Simulation summary

AM05 run on Li in I4/mmm finished: volume = 20.4 Å³ per atom; vs experiment: Li (Im-3m): volume = 21.63 Å³/atom (293 K, diffraction)
DFT-PBEsol run on InGaPSb in R3m finished: calculated bandgap = 0.00 eV
LDA (VWN) run on SnY₂C in P6₃/mmc finished: density of states within about 0.2 eV of the Fermi energy = 0.387 states/eV per atom
HSE12 run on Ge3Bi2Te6 in R3m, +0.75% uniaxial strain along [11-20] finished: calculated bandgap = 0.00 eV; vs experiment: unstrained Ge3Bi2Te6 (R-3m): band gap = 0.24 eV (0 K, intrinsic conductivity against temperature)
vdW-DF3-opt2 run on SnCdAu₂S₄ in I4̄2m finished: volume = 24.3 Å³ per atom
PET-OMat-S (machine-learned potential) run on D019 InTi₃ in P6₃/mmc, biaxial ε∥ = -0.5%, (0001) plane finished: ΔE vs. the undeformed cell = 0.482 meV per atom, mean in-plane stress (negative in compression) = -0.766 GPa
MGGAC run on CrVTi₃N₅ in R3m, biaxially strained by +2% in the (0001) plane, cell otherwise fixed finished: density of states within about 0.2 eV of the Fermi energy = 0.453 states/eV per atom, degree of spin polarisation around EF = 8.23 %, maximum spin magnetic moment on a single atom = 2.528 Bohr magnetons
DFT-PBEsol run on GaCo₄Fe in C2/m finished: density of states within about 0.2 eV of the Fermi energy = 1.010 states/eV per atom, degree of spin polarisation around EF = -59.61 %, maximum spin magnetic moment on a single atom = 2.607 Bohr magnetons